* tetragonal bismuth oxybromide (P4/nmm): DFT-HSE06 calculated least direct gap 3.75 eV [expt.: smallest direct gap = 3.0 eV (293 K, optical absorption)]
* aluminum oxychloride (AlOCl) (Pmmn): revPBE (remark: it relaxed far from the starting structure) lattice constant a 3.192 Å, lattice constant b 3.690 Å, lattice constant c 10.122 Å [expt.: a = 3.61, b = 3.62, c = 7.67 Å (diffraction, on the paper's own axes)]
* Dy4GaSbS9 (Aea2): B3LYP lattice constant a 13.657 Å, lattice constant b 14.158 Å, lattice constant c 14.427 Å [expt.: a = 13.476, b = 13.81, c = 14.011 Å (293 K, diffraction, on the paper's own axes)]
* mercurous chloride (HgCl) (I4/mmm): BLYP highest phonon at Γ with LO-TO splitting 279 cm⁻¹
* potassium ytterbium tungstate (KYbW2O8) (C2/c): r2SCAN+D4 calculated band gap 1.02 eV
* manganese metasilicate clinopyroxene: DFT (LDA) formation energy -2.37 eV/atom [expt.: MnSiO3 (rhodonite, P-1): formation enthalpy = -1320.9 kJ/mol, or -2.738 eV/atom (298.15 K)]
* Ga4SnSe7 (Pc): HSEsol formation energy -0.67 eV/atom
* rock-salt YbSe (Fm-3m): SCAN volume 24.2 Å³/atom [expt.: volume = 22.67 Å³/atom (diffraction)]